DFT results

Experimentally, unstrained MgCl2 (P-3m1) has a = 3.641, c = 5.927 Å (diffraction). Experimentally, unstrained MgCl2 (R-3m) has a density of 2.33 g/cm³ (given as specific gravity). β-MgCl2 (P-3m1) (+0.5% biaxial strain in the (0001) plane) was studied in r2SCAN+D3(BJ), where its unit-cell parameter a equals 3.638 Å, its density ρ equals 2.374 g cm⁻³, its mean nearest-neighbour distance equals 2.502 Å, its min. Cl–1NN distance equals 2.502 Å, its longest Cl–neighbour distance in the first coordination sphere equals 2.502 Å and its strain component in the direction normal to (0001) equals -0.294 %.
Within PBEsol, In2GaSb3 (Imm2) (+1.2% uniaxial strain along [100]) is found to have a longest Ga–neighbour distance in the first coordination sphere of 2.699 Å and a mean transverse normal strain of -0.357 %.
Within r2SCAN+D3(BJ), tetragonal PbO (biaxially strained by -1% in the (001) plane) is found to have an E$_{strain}$ of 1.657 meV/atom and a mean biaxial stress (tension positive) of -1.301 GPa.
Within PBE, InAlO3 (P63/mmc) (+1.5% biaxial strain in the (0001) plane) is found to have a reciprocal of the direction-averaged inverse hole effective mass of 1.423 m_e.
the strontium nickel tantalum oxide SrNi$_2$Ta$_2$O$_7$ (No. 139) was studied in PBE+U, where its mean atomic volume equals 12.7 A^3/atom.
gamma-MoC (No. 187) was studied in SevenNet-0 (machine-learned potential), where its shear modulus (VRH average) equals 135.9 GPa, its E$_{Hill}$ equals 361.3 GPa, its stiffness matrix element C11 equals 469.3 GPa, its stiffness matrix element C12 equals 258.9 GPa, its stiffness matrix element C13 equals 262.2 GPa and its stiffness matrix element C33 equals 725.9 GPa.
Within SevenNet-0 (machine-learned potential), K2NiF4-type Sr$_2$SnO$_4$ (No. 139) (biaxially strained by +1.2% in the (100) plane) is found to have a softest optical mode frequency at q = 0 (negative if unstable) of 62.54 cm⁻¹.
As measured, Ag2PdP2O7 (C2/c) has a = 15.739, b = 5.718, c = 8.187 Å (single crystal, 293 K, single-crystal X-ray diffraction, on the paper's own axes). Ag2PdP2O7 (C2/c) (+1% biaxial strain in the (010) plane) was studied in PBE, where its unit-cell parameter a equals 16.66 Å, its lattice parameter b equals 5.591 Å, its cell length c equals 8.710 Å, its density ρ equals 4.735 g cm⁻³, its mean nearest-neighbour distance equals 1.715 Å and its min. O–1NN distance equals 1.514 Å.
ScYN2 (P4/mmm) was studied in SevenNet-l3i5 (machine-learned potential), where its shear modulus (VRH average) equals 116.6 GPa, its E$_{Hill}$ equals 286.4 GPa, its stiffness matrix element C11 equals 331.8 GPa, its stiffness matrix element C12 equals 90.12 GPa, its stiffness matrix element C13 equals 101.3 GPa and its stiffness matrix element C33 equals 331.6 GPa.
Experiment gives BiAlO3 (perovskite, R3c) a density of 8.201 g/cm³ (from unit-cell volume). Within PBEsol, BiAlO3 (Cm) is found to have a density ρ of 7.314 g cm⁻³, a mean nearest-neighbour distance of 1.953 Å, a unit-cell parameter a of 11.75 Å, a lattice parameter b of 3.535 Å, a cell length c of 7.450 Å and a β (conventional cell) of 123.6 degrees.
Within revPBE, Mn$_3$Zn intermetallic (No. 139) is found to have a DOS near E$_F$ (about ±0.2 eV) of 0.948 states/eV per atom, a mean Fermi speed of 2.986 10⁵ m/s, a DOS spin polarization near E$_F$ of -51.58 % and a largest atomic spin magnetic moment of 3.288 μ_B.
Within rev-vdW-DF2, the tungsten rhenium sulfide WReS$_4$ (No. 187) (at the lattice parameters of WReSe$_4$) is found to have a DOS near E$_F$ (about ±0.2 eV) of 0.445 states/eV per atom.
Experiment gives LaAlO3 (R-3c) a volume of 11.05 Å³/atom (diffraction). rhombohedral perovskite LaAlO$_3$ was studied in PBE+D3, where its mean atomic volume equals 11.0 A^3/atom.
As measured, InN (F-43m) has a highest zone-centre phonon of 457 cm⁻¹ (film, Raman scattering). Within r2SCAN, rock-salt InN (Fm-3m) (on the lattice of ZrN) (remark: without LO-TO splitting) is found to have a maximum zone-center phonon frequency (no LO-TO splitting) of 334 cm⁻¹.
Within PBE, Hf$_3$Zr intermetallic (No. 25) (P = 1 GPa) is found to have a calculated band gap of 0.00 eV.
Ag2HgGe (F-43m) was studied in PBE+D3(BJ) (remark: without LO-TO splitting), where its maximum zone-center phonon frequency (no LO-TO splitting) equals 115 cm⁻¹.